AuCuIn<sub>2</sub>S<sub>4</sub> in I-4 by BEEF-vdW -> mean atomic volume 24 Å^3/atom
Ga2In2AsSb3 in R3m by HSE -> mean atomic volume 30 Å^3/atom
CdZn<sub>3</sub>S<sub>3</sub>Se in R3m by PET-MAD-S 1.6 (machine-learned potential) (remark: without LO-TO splitting) -> highest optical phonon frequency at Γ 332 cm-1
Sr<sub>2</sub>Mg<sub>2</sub>SiGe in P4mm, -1.5% [110] uniaxial strain by r²SCAN (remark: without LO-TO splitting) -> highest optical phonon frequency at Γ 299 cm-1
V<sub>3</sub>PtB<sub>4</sub> in Pmmm by PET-OMat-S (machine-learned potential) -> bulk modulus B 255 GPa
HgZnSe<sub>2</sub> in I-42d, fixed CdZnSe<sub>2</sub> cell by M06 -> calculated smallest direct gap 1.651 eV
RuCuAl<sub>6</sub> in Fm-3m by DFT-LDA -> polycrystalline longitudinal sound velocity 5.960 km/s, polycrystalline transverse sound velocity 2.415 km/s, elastic Debye temperature θ<sub>D</sub> 338.8 K
Ti<sub>6</sub>In<sub>2</sub>ON in Fm-3m by r²SCAN (remark: doubtful: it includes the strain energy of another functional's geometry) -> enthalpy of formation -1.1 eV per atom
SrPtCuZn in R3m, +2.4% uniaxial strain along [1-100], other dimensions held by GGA-PBEsol (remark: without LO-TO splitting) -> highest optical phonon frequency at Γ 219 cm-1
KNa<sub>2</sub>TlCl<sub>4</sub> in P2/m by HSE -> average nearest-neighbor distance around Cl (CN = 6) 3.030 Å
Zn<sub>4</sub>SSe<sub>3</sub> in P3m1, pressure: 6 GPa by r²SCAN -> lowest q = 0 optical phonon frequency ν<sub>opt</sub> (minus sign if imaginary) 41.14 cm-1
β-InSe in P6<sub>3</sub>/mmc by rVV10 (remark: without LO-TO splitting) -> highest optical phonon frequency at Γ 211 cm-1; vs measured: highest zone-centre phonon = 227 cm⁻¹ (micro-Raman at room temperature)